Simulation summary

Within rev-vdW-DF2, WZrS2Se2 [P3m1, #156] is found to have a volume per atom of 21.4 Å3/atom.

Within GGA-PBE, AuCuCl2 [P4/mmm, #123] (remark: doubtful) is found to have a volume per atom of 26.1 Å3/atom.

Within r²SCAN, In2AlAs2Sb [Imm2, #44] (+1.2% [001] uniaxial strain) is found to have a volume per atom of 28.8 Å3/atom.

Within rigid-ion Morse (force field), MnZrO3 [R-3, #148] is found to have a volume per atom of 12.7 Å3/atom.

PbZnTe2 [P3m1, #156] was studied in optB86b-vdW, where its volume per atom equals 36.3 Å3/atom.

Within GGA-PBE, W2MoO9 [P-3m1] (+1% biaxial strain in the (0001) plane) is found to have a volume per atom of 14.2 Å3/atom.

CoNiSi4 [R-3m] was studied in GGA-PBEsol, where its volume per atom equals 12.7 Å3/atom.

ferroelectric LiTaO3 [R3c] (-1.5% biaxial strain in the (0001) plane) was studied in GGA-PBEsol, where its volume per atom equals 10.3 Å3/atom. In the lab, unstrained LiTaO3 (R3c) shows a volume of 10.57 Å³/atom (293 K, diffraction).

BaCd2P2 [P-3m1, #164] (under 6 GPa) was studied in PET-OMat-S (machine-learned potential), where its volume per atom equals 23.8 Å3/atom.

trechmannite (AgAsS2) ((0001)-plane biaxial strain: -2%) was studied in GGA-PBEsol, where its volume per atom equals 20.5 Å3/atom. Measurements on unstrained AgAsS2 (R-3) find a volume of 21.44 Å³/atom (diffraction).

AlGaMgO4 [R3m, #160] (under 9 GPa) was studied in GGA-PBEsol, where its volume per atom equals 9.9 Å3/atom.

Within MACE-MPA-0 (machine-learned potential), MnCo3 [P4/mmm] (-1% biaxial strain in the (001) plane) is found to have a volume per atom of 11.4 Å3/atom.

Within SevenNet-0 (machine-learned potential), SnSiO4 [P-3m1, #164] is found to have a volume per atom of 22.5 Å3/atom.

SnGe3Si8 [P3m1, #156] was studied in SevenNet-l3i5 (machine-learned potential), where its volume per atom equals 22.3 Å3/atom.

niobium (Nb) [I4/mmm, #139] was studied in GGA-PBE, where its volume per atom equals 18.4 Å3/atom. As measured, Nb (Im-3m) has a volume of 17.98 Å³/atom (diffraction).

Within GGA-PBEsol, CoNi2Fe2 [R3m] is found to have a volume per atom of 10.7 Å3/atom.

Within GGA-PBEsol, yttrium oxide (Y2O3) [R-3c, #167] (under 2 GPa) is found to have a volume per atom of 14.1 Å3/atom. When Y2O3 (Ia-3) at ambient pressure is measured, the volume is 14.87 Å³/atom (diffraction).

Within GGA-PBEsol, Ba2TiNbO6 [P4/mmm, #123] is found to have a volume per atom of 13.0 Å3/atom.

YLuO3 [P63/mmc, #194] (-3.6% [0001] uniaxial strain) was studied in MACE-MPA-0 (machine-learned potential), where its volume per atom equals 14.5 Å3/atom.

CuPt-ordered Ga2PAs [R3m, #160] ((0001)-plane biaxial strain: +1%) was studied in MACE-MPA-0 (machine-learned potential), where its volume per atom equals 22.5 Å3/atom.

Within SevenNet-l3i5 (machine-learned potential), erbium niobate (ErNbO4) [I-4m2, #119] is found to have a volume per atom of 15.0 Å3/atom.

GeHgSTe [P4/mmm, #123] was studied in PET-MAD-S 1.6 (machine-learned potential), where its volume per atom equals 24.7 Å3/atom.

Within GFN1-xTB (tight binding), In2GaAlP4 [P-4m2, #115] is found to have a volume per atom of 23.8 Å3/atom.

Within r²SCAN, L10 NiFe [P4/mmm] (-3% biaxial strain in the (001) plane) is found to have a volume per atom of 10.8 Å3/atom. When unstrained NiFe (P4/mmm) is measured, the volume is 11.49 Å³/atom (diffraction).

copper peroxide (CuO2) [Fd-3m, #227] was studied in SevenNet-l3i5 (machine-learned potential), where its volume per atom equals 11.6 Å3/atom. In the lab, CuO2 (Fmmm) shows a volume of 18.93 Å³/atom (diffraction).

LiCuCl2 [R3m, #160] (under 1.5 GPa) was studied in PET-MAD-S 1.6 (machine-learned potential), where its volume per atom equals 19.0 Å3/atom.

hexagonal H2CdO2 was studied in PBE+D3(BJ), where its volume per atom equals 10.0 Å3/atom. In experiments on H2CdO2 (Cm), the volume is 9.85 Å³/atom (diffraction).

Within MACE-MPA-0 (machine-learned potential), Zr3Nb2O10 [C2/m, #12] is found to have a volume per atom of 11.1 Å3/atom.

MgGdCu5 [Pnma, #62] was studied in PBE+U, where its volume per atom equals 15.8 Å3/atom.

Within SCAN, NiAs-type PtBi [P63/mmc] is found to have a volume per atom of 22.3 Å3/atom. Measurements on it find a volume of 22.13 Å³/atom (diffraction).

Within PET-OMAD-S+D3(BJ) (machine-learned potential), HfZr2SnS8 [C2/m] (-1.5% biaxial strain in the (001) plane) is found to have a volume per atom of 20.9 Å3/atom.

Ge4Si [Imma, #74] ((001)-plane biaxial strain: +1.5%) was studied in PET-OMat-S (machine-learned potential), where its volume per atom equals 23.5 Å3/atom.